First-principles data

TiGeO4 (space group P-4m2) by DFT (PBEsol) (remark: doubtful: it includes the strain energy of another functional's geometry) → formation energy -2.28 eV/atom
GaY3N4 (space group P-43m) by SevenNet-l3i5 (machine-learned potential) → VRH shear modulus G 34.52 GPa, Young's modulus (Voigt–Reuss–Hill average) 94.45 GPa, C11 147.2 GPa, C12 105.2 GPa, C44 48.18 GPa, Poisson's ratio (Voigt–Reuss–Hill average) 0.368
BaV4P4 (space group Cmce) by DFT (PBE) → unit cell dimension a 12.78 Å, b lattice parameter 7.155 Å, unit-cell parameter c 7.044 Å
Li2Ni3SbO8 (space group R-3m), +4.5% (0001) biaxial strain, out-of-plane dimension fixed by DFT (PBE) → total magnetic moment per atom 0.21 Bohr magnetons per atom
ordered BaHf0.5Zr0.5O3 (space group P4/mmm) by DFT (PBE) → formation energy -3.30 eV/atom
PtZrTiS6, atomically thin sheet by DFT (PBE) → direction-averaged hole mass mh (harmonic mean) 0.440 m₀
cubic SrTiO3 (space group Pm-3m), +1.5% biaxial strain in the (001) plane by rigid-ion Morse (force field) (remark: without LO-TO splitting) → highest phonon wavenumber at q = 0 (without LO–TO splitting) 696 1/cm [measured: unstrained SrTiO3 (cubic perovskite, Pm-3m): highest zone-centre phonon 544 cm⁻¹ (single crystal, 300 K, infrared ellipsometry)]
SnBiSbSe4 (space group R3m) by DFT-LDA → C44 40.31 GPa, Poisson's ratio (Voigt–Reuss–Hill average) 0.242
Ca2TiSnO6 (space group Pmm2) by rigid-ion Morse (force field) (remark: doubtful; without LO-TO splitting) → highest phonon wavenumber at q = 0 (without LO–TO splitting) 836 1/cm
cubic BaSnO3 (space group Pm-3m), +1% [001] uniaxial strain by HSE06@PBE → computed minimum direct energy gap 2.869 eV [measured: unstrained BaSnO3 (cubic perovskite, Pm-3m): smallest direct gap 3.5 eV (approximate)]
In3GaAl2Sb6 (space group Cm), ε = +2.4% along [100], all other strain components zero by DFT (PBEsol) → avg. NN distance rNN 2.727 Å, minimum first-shell coordination distance d_min of In 2.797 Å, maximum first-shell bond length around indium 2.861 Å
ordered TaNbCTe0.5S0.5 (space group Pmm2), +1% [010] uniaxial strain by DFT (PBE) → unit cell dimension a 3.104 Å, b lattice parameter 3.268 Å, unit-cell parameter c 11.82 Å, crystallographic density Dx 10.13 g/cc, avg. NN distance rNN 2.394 Å, minimum first-shell coordination distance d_min of C 2.248 Å
cubic perovskite YAlO3 (space group Pm-3m) by AM05 (remark: doubtful: it includes the strain energy of another functional's geometry) → formation energy -3.24 eV/atom [measured: YAlO3 (perovskite, Pnma): formation enthalpy -1813.4 kJ/mol (298 K)]
Ru2FeV (space group Fm-3m) by DFT (PBEsol) → total magnetic moment per atom 1.04 Bohr magnetons per atom
ordered Ba0.5Ca0.5F2 (space group P4/mmm) by DFT (PBE) → atomic volume 17.2 Å³ per atom
Ga2AlP2As (space group P3m1) by GFN1-xTB (tight binding) → C44 31.58 GPa
ordered Al0.5In0.5GaS3 (space group R3), +3% [11-20] uniaxial strain by PBE+D3 → electron band mass 0.10 m₀
MnPt5Ni6 (space group P4/mmm) by DFT-LDA (remark: doubtful: it includes the strain energy of another functional's geometry) → formation energy 0.01 eV/atom
Cu2O (space group Pn-3m), +6.75% shear strain between [001] and [110] by rigid-ion Morse (force field) → softest optical mode frequency at q = 0 (negative if unstable) -40.86 1/cm
ScGe2TaO6 (space group Fm-3m), under 4.5 GPa by DFT (PBEsol) (remark: doubtful) → direction-averaged hole mass mh (harmonic mean) 1.531 m₀
InScMn2O6 (space group P-3m1), -1.2% (0001) biaxial strain by DFT (PBEsol) → total magnetic moment per atom 0.74 Bohr magnetons per atom
Ga2AlN3 (space group Imm2) by HSE06@PBE → computed minimum direct energy gap 3.555 eV [measured: Ga2AlN3 (alloy, P63mc): band gap 4.09 eV (film, photoluminescence peak)]
Rb4HCl3 (space group P4/mmm), -0.5% (100) biaxial strain by DFT (PBEsol) → static dielectric constant ε0 8.9
Si4C3Ge (space group P3m1) by DFT (PBE) (remark: doubtful: it includes the strain energy of another functional's geometry) → formation energy 0.07 eV/atom